Task: estimate the r2SCAN+U result for the copper iron chromium oxide CuFeCrO4 (Imma, no. 74).
Answer: volume 10 Å³ per atom

Task: estimate the r2SCAN meta-GGA result for the lanthanum bismuth antimonide LaBiSb4 (P21/m, no. 11).
Answer: volume 33 Å³ per atom

Q: What does r2SCAN+U give for Li2MnWO6 (R3)?
A: The volume is 9 Å³ per atom.

Q: What does r2SCAN meta-GGA give for the magnesium cobalt silicide MgCoSi (Cmcm, no. 63)?
A: The volume is 13 Å³ per atom.

Q: What does r2SCAN+D4 give for BrCl7P2 (P21, no. 4)?
A: The volume is 29 Å³ per atom.

Q: What does r2SCAN meta-GGA give for CaSb2 (calcium diantimonide) (P4/nmm, no. 129)?
A: The volume is 31 Å³ per atom.

Q: What does r2SCAN+U give for the sodium iron oxide Na4FeO5 (I4, no. 79)?
A: The volume is 12 Å³ per atom.

Task: estimate the r2SCAN+rVV10 result for Bi2ClO4Y (P4/mmm, no. 123).
Answer: volume 16 Å³ per atom
Experimentally, it has a volume of 16.46 Å³/atom (diffraction).